Computed values

wurtzite GaAs (P63mc), +1.2% uniaxial strain along [0001] by MS2 -> cell volume per atom 23.2 A^3/atom; vs experiment: unstrained GaAs (F-43m): volume 22.59 Å³/atom (diffraction)